## beta-magnesium molybdate in C2/m, Se(O) center (site 1 of 5), 1/32 substitution
RS-DDH results
theoretical widest gap near the Fermi level: 5.434 eV
theoretical gap between filled and empty levels: 5.434 eV
experiment: MgMoO4 (C2/m): optical gap 4.97 eV (the energy at which the edge's Urbach tails converge, from 100 to 500 K, by optical absorption, on a single crystal)

## Ca4MgTe5 in R-3m, neutral Te vacancy (site 1 of 3), 30-atom cell
HSE results
theoretical widest gap near the Fermi level: 1.357 eV
theoretical gap between filled and empty levels: 0.949 eV

## RbCaH3 in Pm-3m
DFT-LDA results
theoretical widest gap near the Fermi level: 2.769 eV
theoretical gap between filled and empty levels: 2.769 eV

## trigonal CoCs2S2F in P-3m1, Co(S) (q = 0) center, 24-atom supercell
r²SCAN+rVV10 results
remark: doubtful
theoretical widest gap near the Fermi level: 0.349 eV
theoretical gap between filled and empty levels: 0.349 eV

## Ga4In2Te3S3, two-dimensional (2D) nanosheet
TASK results
theoretical widest gap near the Fermi level: 2.311 eV
theoretical gap between filled and empty levels: 2.311 eV

## CuAu-type copper indium sulfide, O(S) center, 1/16 substitution
HISS results
theoretical widest gap near the Fermi level: 1.630 eV
theoretical gap between filled and empty levels: 1.630 eV
experiment: undoped CuInS2 (I-42d): band gap 1.55 eV (bulk)

## triclinic SnAg2BaS3Se in P1, Cl(Se) center, 1/4 substitution
HSE results
theoretical widest gap near the Fermi level: 0.775 eV
theoretical gap between filled and empty levels: 0.000 eV

## rhombohedral rubidium calcium chloride in R3c, Vac(Ca) (q = 0) center, 40-atom supercell
DD-PBE0 results
theoretical widest gap near the Fermi level: 6.410 eV
net spin moment of the cell: 2 μB
largest spin moment on one atom: 0.238 μB

## orthorhombic Ga2Ca2O5 in Ima2, Se(O) center (6-fold site), 1/20 substitution
r²SCAN+D4 results
theoretical widest gap near the Fermi level: 2.567 eV
theoretical gap between filled and empty levels: 2.567 eV

## monoclinic ZnHgCd2Te4 in Pm, Bi(Hg) center, 1/4 substitution
r²SCAN results
theoretical widest gap near the Fermi level: 1.104 eV
theoretical gap between filled and empty levels: 0.000 eV

## monoclinic CaAsN in P21/m, Vac(As) (q = 0) center, 48-atom supercell
PBE0-1/3 results
remark: doubtful: the cell isn't fully relaxed
theoretical widest gap near the Fermi level: 0.686 eV
theoretical gap between filled and empty levels: 0.686 eV
net spin moment of the cell: 1 μB
largest spin moment on one atom: 0.726 μB

## trigonal In8P5As3 in P3m1, Si(P) center (site 5 of 5), 1/15 substitution
HSE results
remark: doubtful
theoretical widest gap near the Fermi level: 0.769 eV

## orthorhombic Pb4Se3Te in Imm2, Sb(Pb) center (site 2 of 3), 1/16 substitution
HSE results
theoretical widest gap near the Fermi level: 0.332 eV
theoretical gap between filled and empty levels: 0.000 eV

## tetragonal Al2GaP2Sb in I-4m2, In(Ga) center, 1/5 substitution
HSE results
theoretical widest gap near the Fermi level: 1.639 eV
theoretical gap between filled and empty levels: 1.639 eV

## tetragonal InSc4Y3N8 in P-4m2
r²SCAN+D3(BJ) results
theoretical widest gap near the Fermi level: 0.709 eV
theoretical gap between filled and empty levels: 0.709 eV

## trigonal cesium hexachlorostannate in P-3m1, Cs(i) (q = 0) center, 27-atom supercell
HISS results
theoretical widest gap near the Fermi level: 2.803 eV
theoretical gap between filled and empty levels: 1.105 eV
net spin moment of the cell: 1 μB
largest spin moment on one atom: 0.305 μB
experiment: undoped Cs2SnCl6 (vacancy-ordered double perovskite, Fm-3m): band gap 3.9 eV